When MgGa2SnN4 [Pmm2, #25] is calculated with r2SCANh, the strong optical absorption onset E_onset at 10 μm⁻¹ is 3.280 eV, the real refractive index (193 nm) is 2.614 and the imaginary refractive index (193 nm) is 0.989.

We ran LAK on PbFCl-type BiOBr (-4.5% (001) biaxial strain) and found that its strong optical absorption onset E_onset at 10 μm⁻¹ is 4.495 eV, its R(589 nm) is 17.72 %, its real refractive index (589 nm) is 2.454, its imaginary refractive index (589 nm) is 0.000, its real refractive index (193 nm) is 2.451 and its imaginary refractive index (193 nm) is 2.158. When BiOBr (layered BiOBr, P4/nmm) is measured, the refractive index is 2.2 (nanostructure, at 1550 nm, in the basal plane, spectral ellipsometry).

We ran r2SCAN on CuScS2 [P-4m2] and found that its strong optical absorption onset E_onset at 10 μm⁻¹ is 2.234 eV, its R(589 nm) is 33.78 %, its real refractive index (589 nm) is 3.772, its imaginary refractive index (589 nm) is 0.115, its real refractive index (193 nm) is 1.765 and its imaginary refractive index (193 nm) is 1.562.

We ran HSE06+D3(BJ) on AuS2TaO7 [Cmcm, #63] and found that its strong optical absorption onset E_onset at 10 μm⁻¹ is 4.738 eV, its R(589 nm) is 11.50 %, its real refractive index (589 nm) is 2.026, its imaginary refractive index (589 nm) is 0.000, its real refractive index (193 nm) is 2.624 and its imaginary refractive index (193 nm) is 0.914.

When Pb3SnSe3Te [Amm2, #38] is calculated with TASK, the strong optical absorption onset E_onset at 10 μm⁻¹ is 1.828 eV, the R(589 nm) is 46.68 %, the real refractive index (589 nm) is 5.044, the imaginary refractive index (589 nm) is 1.145, the real refractive index (193 nm) is 0.676 and the imaginary refractive index (193 nm) is 1.628.

When Mg2HgZnS4 [Cm, #8] (-1.5% (010) biaxial strain) is calculated with r2SCAN, the strong optical absorption onset E_onset at 10 μm⁻¹ is 3.088 eV, the R(589 nm) is 19.99 %, the real refractive index (589 nm) is 2.599, the imaginary refractive index (589 nm) is 0.200, the real refractive index (193 nm) is 2.646 and the imaginary refractive index (193 nm) is 1.526.

We ran r2SCAN on Au2HgSnS2Te2 [Fmm2, #42] and found that its strong optical absorption onset E_onset at 10 μm⁻¹ is 1.022 eV, its R(589 nm) is 32.17 %, its real refractive index (589 nm) is 3.015, its imaginary refractive index (589 nm) is 1.288, its real refractive index (193 nm) is 1.668 and its imaginary refractive index (193 nm) is 1.875.

When Mg2HgMnTe4 [P3m1, #156] is calculated with PBEsol (remark: not the ground state), the strong optical absorption onset E_onset at 10 μm⁻¹ is 2.020 eV, the R(589 nm) is 30.35 %, the real refractive index (589 nm) is 3.345, the imaginary refractive index (589 nm) is 0.576, the real refractive index (193 nm) is 1.458 and the imaginary refractive index (193 nm) is 2.148.

When wurtz-stannite Cu2ZnSiS4 (+1.5% uniaxial deformation along [001], cell otherwise fixed) is calculated with r2SCAN, the strong optical absorption onset E_onset at 10 μm⁻¹ is 3.155 eV, the R(589 nm) is 23.54 %, the real refractive index (589 nm) is 2.883, the imaginary refractive index (589 nm) is 0.057, the real refractive index (193 nm) is 2.574 and the imaginary refractive index (193 nm) is 1.605.

We ran N12 on BaCaAl4Se4Te4 [C222] and found that its strong optical absorption onset E_onset at 10 μm⁻¹ is 2.963 eV, its R(589 nm) is 24.77 %, its real refractive index (589 nm) is 2.982, its imaginary refractive index (589 nm) is 0.000, its real refractive index (193 nm) is 1.597 and its imaginary refractive index (193 nm) is 2.164.

We ran PBEsol on CaB2O4 [Cccm, #66] and found that its strong optical absorption onset E_onset at 10 μm⁻¹ is 7.788 eV, its R(589 nm) is 7.820 %, its real refractive index (589 nm) is 1.776, its imaginary refractive index (589 nm) is 0.000, its real refractive index (193 nm) is 2.010 and its imaginary refractive index (193 nm) is 0.058.

When Al3GaO4 [C2] is calculated with PBEsol, the strong optical absorption onset E_onset at 10 μm⁻¹ is 2.530 eV, the R(589 nm) is 17.82 %, the real refractive index (589 nm) is 2.461, the imaginary refractive index (589 nm) is 0.000, the real refractive index (193 nm) is 2.106 and the imaginary refractive index (193 nm) is 0.803.

We ran PBEsol on Pb5CdS3Te3 [P3m1, #156] and found that its strong optical absorption onset E_onset at 10 μm⁻¹ is 1.173 eV, its R(589 nm) is 60.12 %, its real refractive index (589 nm) is 5.966, its imaginary refractive index (589 nm) is 3.363, its real refractive index (193 nm) is 1.232 and its imaginary refractive index (193 nm) is 1.726.

When chalcopyrite AgGaSe2 is calculated with rSCAN, the strong optical absorption onset E_onset at 10 μm⁻¹ is 2.246 eV, the R(589 nm) is 27.67 %, the real refractive index (589 nm) is 3.174, the imaginary refractive index (589 nm) is 0.362, the real refractive index (193 nm) is 2.206 and the imaginary refractive index (193 nm) is 1.849. Experimentally, AgGaSe2 (I-42d) has a refractive index of 2.8 (chalcopyrite).

When Bi3GaS3Te3 [Pm] (+2.4% biaxial strain in the (001) plane) is calculated with evGW0@r2SCAN, the strong optical absorption onset E_onset at 10 μm⁻¹ is 2.123 eV, the R(589 nm) is 42.05 %, the real refractive index (589 nm) is 4.644, the imaginary refractive index (589 nm) is 0.446, the real refractive index (193 nm) is 0.919 and the imaginary refractive index (193 nm) is 1.796.

We ran ωB97X on H2Ca2O3 [P-3m1, #164] (-0.8% [11-20] uniaxial strain) and found that its strong optical absorption onset E_onset at 10 μm⁻¹ is 11.20 eV, its R(589 nm) is 4.076 %, its real refractive index (589 nm) is 1.506, its imaginary refractive index (589 nm) is 0.000, its real refractive index (193 nm) is 1.570 and its imaginary refractive index (193 nm) is 0.000.

When Sn3Si3N8 [Pm, #6] is calculated with r2SCAN, the strong optical absorption onset E_onset at 10 μm⁻¹ is 3.619 eV, the R(589 nm) is 15.88 %, the real refractive index (589 nm) is 2.325, the imaginary refractive index (589 nm) is 0.012, the real refractive index (193 nm) is 2.338 and the imaginary refractive index (193 nm) is 0.756.

When ScHSSe [Cmc21] (+2% biaxial strain in the (010) plane) is calculated with r2SCAN+D3(BJ), the strong optical absorption onset E_onset at 10 μm⁻¹ is 2.517 eV, the R(589 nm) is 23.30 %, the real refractive index (589 nm) is 2.858, the imaginary refractive index (589 nm) is 0.144, the real refractive index (193 nm) is 1.656 and the imaginary refractive index (193 nm) is 1.038.

When YGeTaO6 [P312, #149] (-3% (0001) biaxial strain) is calculated with N12, the strong optical absorption onset E_onset at 10 μm⁻¹ is 4.533 eV, the R(589 nm) is 13.62 %, the real refractive index (589 nm) is 2.170, the imaginary refractive index (589 nm) is 0.000, the real refractive index (193 nm) is 2.060 and the imaginary refractive index (193 nm) is 0.884.

When RhBiSe [P213, #198] (P = 6 GPa) is calculated with HSE06, the strong optical absorption onset E_onset at 10 μm⁻¹ is 1.522 eV, the R(589 nm) is 50.21 %, the real refractive index (589 nm) is 4.828, the imaginary refractive index (589 nm) is 2.196, the real refractive index (193 nm) is 1.356 and the imaginary refractive index (193 nm) is 2.272.

We ran HSE06 on Fr3CsBrCl3 [Amm2, #38] and found that its strong optical absorption onset E_onset at 10 μm⁻¹ is 6.454 eV, its R(589 nm) is 5.204 %, its real refractive index (589 nm) is 1.591, its imaginary refractive index (589 nm) is 0.000, its real refractive index (193 nm) is 1.915 and its imaginary refractive index (193 nm) is 0.144.

We ran r2SCAN on K2MgCl2I2 [I4/mmm, #139] (P = 1 GPa) and found that its strong optical absorption onset E_onset at 10 μm⁻¹ is 5.783 eV, its R(589 nm) is 8.839 %, its real refractive index (589 nm) is 1.846, its imaginary refractive index (589 nm) is 0.000, its real refractive index (193 nm) is 2.751 and its imaginary refractive index (193 nm) is 0.434.

We ran SCAN+rVV10 on Nb2Os3Sn2 [R3m] (-3% uniaxial strain along [0001]) and found that its strong optical absorption onset E_onset at 10 μm⁻¹ is 1.387 eV, its R(589 nm) is 54.56 %, its real refractive index (589 nm) is 5.736, its imaginary refractive index (589 nm) is 2.262, its real refractive index (193 nm) is 1.683 and its imaginary refractive index (193 nm) is 2.716.

We ran PBEsol on B4BiAsSb2 [Amm2, #38] (+1.6% biaxial (001) strain at constant perpendicular cell length) and found that its strong optical absorption onset E_onset at 10 μm⁻¹ is 2.375 eV, its R(589 nm) is 39.04 %, its real refractive index (589 nm) is 4.327, its imaginary refractive index (589 nm) is 0.135, its real refractive index (193 nm) is 1.331 and its imaginary refractive index (193 nm) is 3.142.